WMo2S6, sheet / GFN1-xTB (tight binding) / me* 0.48 mₑ
cesium hexafluoroiodate(V) (CsIF6) (R-3m) / DFT (PBEsol) / me* 2.31 mₑ
C2H2N4O12 (P21/c), -1.2% biaxial strain in the (010) plane / HSE06+D3(BJ) / me* 6.50 mₑ
SnGe3O8 (C2/m) / DFT-LDA / me* 0.23 mₑ
Cu4Lu4Se7S (Imm2) / r2SCAN meta-GGA / me* 0.27 mₑ
silicon ditelluride (SiTe2) (P2_1/c) / r2SCAN meta-GGA / me* 0.77 mₑ
6H-zinc sulphide, [11-20] axis strained uniaxially by +1.5% / r2SCAN meta-GGA / me* 0.19 mₑ [observed: unstrained ZnS (F-43m): electron mass 0.2 m_e (infrared cyclotron resonance in pulsed fields)]
Ba2BiPO6 (Fm-3m) / rMS-RPBEl (remark: doubtful) / me* 0.40 mₑ
HfPtO4 (I41md) / SCAN / me* 1.00 mₑ
MgGa2SSe3 (P1) / mBJ / me* 0.30 mₑ
C7H5IO2 (P21) / rVV10 / me* 4.21 mₑ
YLuAl2O6 (P-3m1) / revTPSS / me* 0.37 mₑ
CaGeS2O8 (R-3m) / EV93 / me* 0.60 mₑ
monoclinic ferrocene (C10H10Fe), pressurized to 3 GPa / r²SCAN+D3(BJ) / me* 2.84 mₑ
Ga3Al4P6N (R3m) / AK13 / me* 0.29 mₑ
C6F4I2 (P2_1/c) / r²SCAN+rVV10+SOC / me* 0.75 mₑ